DFT results

| compound | space group | case | functional | volume [Å³/atom] | experiment |
|---|---|---|---|---|---|
| L12 TaCo3 | Pm-3m | -0.75% biaxial strain in the (001) plane | PET-MAD-S 1.6 (machine-learned potential) | 12 | unstrained TaCo3 (Pm-3m): volume 12.36 Å³/atom (diffraction) |
| V<sub>3</sub>Nb<sub>3</sub>C<sub>2</sub>N<sub>4</sub> | P3m1, #156 | - | MACE-MPA-0 (machine-learned potential) | 10 | - |
| AuNb<sub>2</sub>C | R3m, #160 | - | optPBE-vdW | 15 | - |
| Ge<sub>2</sub>InSbSe<sub>5</sub> | R3m, #160 | - | LDA | 24 | - |
| MgSr<sub>5</sub>O<sub>6</sub> | C2/m, #12 | - | PET-MAD-S 1.6+D3(BJ) (machine-learned potential) | 16 | - |
| Ca<sub>3</sub>AsFBr<sub>2</sub> | P4/mmm, #123 | - | SevenNet-0 (machine-learned potential) | 28 | - |
| GaGeSb | R-3m, #166 | - | SG4 | 27 | - |
| SnBa<sub>2</sub>O<sub>4</sub> | Pbam, #55 | - | r²SCAN | 17 | SnBa2O4 (I4/mmm): volume 16.17 Å³/atom (diffraction) |
| Ga5N3Sb2 | R3m | - | r²SCAN | 17 | - |
| Cd<sub>2</sub>STe | I-42d, #122 | - | PET-OMAD-S (machine-learned potential) | 29 | - |
| CuCsSe | Cmcm, #63 | - | PBE0+SOC | 38 | - |
| GaZnTi<sub>6</sub> | Pm-3, #200 | - | rVV10 | 16 | - |